Simulation summary

Crystal, Space group, System, experiment, Theory, Theoretical bandgap energy [eV]
CeWO4Cl, Pc, -, -, HSEsol, 2.61
YCrO4, I41/amd, -, -, rev-vdW-DF2, 0.00
α-SnSe, -, -, band gap = 0.9 eV (orthorhombic GeS type), AM05, 0.44
Na2In2GeSe6, Cc, structure relaxed with r2SCAN+rVV10, band gap = 2.47 eV (monoclinic), HISS, 2.74
KAg2PS4, I-42m, -, "band gap = 2.92 eV (powder, optical absorption edge)", PBE0, 3.07
zinc-blende BeS, -, single point on the r2SCAN geometry, band gap = 5.5 eV, DD-RSH-CAM, 4.70
RuIn3, P42/mnm, single point on the r2SCAN geometry, -, r2SCANh, 0.74
P2Se5, P21/c, structure relaxed with r2SCAN+rVV10, -, DFT-HSE06, 1.99
1T-ZrS2, P-3m1, structure relaxed with r2SCAN+rVV10, band gap = 1.68 eV (n-type), PBEsol-1/2, 2.05
orthorhombic PdS2, -, single point on the r2SCAN geometry, band gap = 0.7 eV, PBE0, 1.88
2-MnP4, P-1, -, "MnP4 (monoclinic 8-layer (8L), C2/c): band gap = 0.28 eV (single crystal, thermal gap, twice the resistivity activation energy, resistivity vs temperature)", vdW-DF-cx, 0.46
HgIn2Se4, I-4, -, band gap = 1.45 eV, r2SCANh, 1.56